{"compound": "aluminum gallium tin oxide Al2Ga2SnO8", "space_group": "C2/m", "method": "MACE-MPA-0 (machine-learned potential)", "atomic volume [Å^3/atom]": 12}
{"compound": "intermetallic Be8HfSc3", "space_group": "Fmmm", "method": "r2SCAN+SOC", "atomic volume [Å^3/atom]": 14}
{"compound": "intermetallic Sc2Ti2Ni7Pd5", "space_group": "I-42m", "system": "(001)-plane biaxial strain: +1.5%", "method": "MACE-MPA-0 (machine-learned potential)", "atomic volume [Å^3/atom]": 14}
{"compound": "Sb6TeSe3", "space_group": "Pm", "system": "+2.4% biaxial strain in the (100) plane", "method": "r²SCAN", "atomic volume [Å^3/atom]": 31}
{"compound": "intermetallic Li3PtPd8", "space_group": "R-3m", "method": "PET-OMAD-S (machine-learned potential)", "atomic volume [Å^3/atom]": 17}
{"compound": "intermetallic Ru2Cu7Al3", "space_group": "I-4m2", "method": "GGA-PBEsol", "atomic volume [Å^3/atom]": 12}
{"compound": "nickel gallium tin antimonide Ni4GaSn2Sb", "space_group": "I4/mmm", "method": "SOGGA11", "atomic volume [Å^3/atom]": 18}
{"compound": "delafossite YCuO2", "space_group": "R-3m", "method": "r²SCAN", "atomic volume [Å^3/atom]": 15}
{"compound": "Sn4C2TeSe", "space_group": "P-6m2", "system": "at a pressure of 3 GPa", "method": "HSE06", "atomic volume [Å^3/atom]": 19}
{"compound": "BaCa2NP", "space_group": "P4/mmm", "method": "r²SCAN", "atomic volume [Å^3/atom]": 25}
{"compound": "calcium zinc oxide Ca4ZnO5", "space_group": "I4", "method": "r²SCAN", "atomic volume [Å^3/atom]": 13}
{"compound": "ordered MoTe1.75Se0.25", "space_group": "Cm", "system": "(100)-plane biaxial strain: -2.4%", "method": "r2SCAN+rVV10", "atomic volume [Å^3/atom]": 24}
{"compound": "Sr10N4SeS3", "space_group": "P1", "system": "-2% biaxial strain in the (010) plane", "method": "HSE03", "atomic volume [Å^3/atom]": 25}
{"compound": "Ti3NbC2N2", "space_group": "R-3m", "method": "GGA-PBEsol", "atomic volume [Å^3/atom]": 10}
{"compound": "AgC2N3", "space_group": "Pnma", "system": "at a pressure of 6 GPa", "expt.": "AgC2N3 (Pnma) at ambient pressure: volume 14.53 Å³/atom (diffraction)", "method": "r²SCAN", "atomic volume [Å^3/atom]": 12}
{"compound": "GdCuSi", "space_group": "P63/mmc", "system": "-1.5% biaxial strain in the (10-10) plane", "method": "MACE-MPA-0 (machine-learned potential)", "atomic volume [Å^3/atom]": 19}
{"compound": "BaSrH2Br4", "space_group": "Pm", "method": "HSE06", "atomic volume [Å^3/atom]": 29}
{"compound": "Ir4P4Se3S", "space_group": "R3", "method": "GGA-PBEsol", "atomic volume [Å^3/atom]": 16}
{"compound": "Ba4GeBr10", "space_group": "I4/m", "method": "AM05", "atomic volume [Å^3/atom]": 35}
{"compound": "Ga3PAs2", "space_group": "C2/m", "system": "C2/m-ordered, unlike-pair fraction 56%", "method": "BEEF-vdW", "atomic volume [Å^3/atom]": 19}
{"compound": "Cs2AuCuTe2", "space_group": "C2/m", "method": "GGA-PBEsol", "atomic volume [Å^3/atom]": 42}
{"compound": "ScSe3", "space_group": "Cmcm", "system": "-1.2% uniaxial strain along [010]", "method": "rev-vdW-DF2", "atomic volume [Å^3/atom]": 21}
{"compound": "Si3N", "space_group": "Cmmm", "method": "rev-vdW-DF2", "atomic volume [Å^3/atom]": 33}
{"compound": "intermetallic Pt5Cu2Al7", "space_group": "Cmmm", "method": "GGA-PBEsol", "atomic volume [Å^3/atom]": 14}
{"compound": "titanium nickel silicide TiNi2Si6", "space_group": "Immm", "system": "(010)-plane biaxial strain: +2%", "method": "MACE-MPA-0 (machine-learned potential)", "atomic volume [Å^3/atom]": 14}
{"compound": "SnGeSc4Te8", "space_group": "R3m", "method": "r²SCAN", "atomic volume [Å^3/atom]": 33}
{"compound": "CaCN2", "space_group": "I-42d", "expt.": "CaCN2 (R-3m): volume 14.54 Å³/atom (diffraction)", "method": "GGA-PBEsol", "atomic volume [Å^3/atom]": 19}
{"compound": "barium indium copper sulfide BaInCuS3", "space_group": "Cmcm", "method": "PET-OMAD-S (machine-learned potential)", "atomic volume [Å^3/atom]": 21}
{"compound": "HgBr3", "space_group": "C2", "method": "GGA-PBEsol", "atomic volume [Å^3/atom]": 36}
{"compound": "rubidium cobalt fluoride Rb2CoF4", "space_group": "I4/mmm", "system": "uniaxial strain ∥ [110]: +2%", "method": "PET-OMat-S (machine-learned potential)", "atomic volume [Å^3/atom]": 18}
{"compound": "intermetallic LuMn2Sn2", "space_group": "I4/mmm", "method": "HSE06", "remark": "not the ground state", "atomic volume [Å^3/atom]": 23}
{"compound": "chromium silver nitride Cr2AgN", "space_group": "Pmmn", "method": "PET-OMat-S (machine-learned potential)", "remark": "not the ground state", "atomic volume [Å^3/atom]": 12}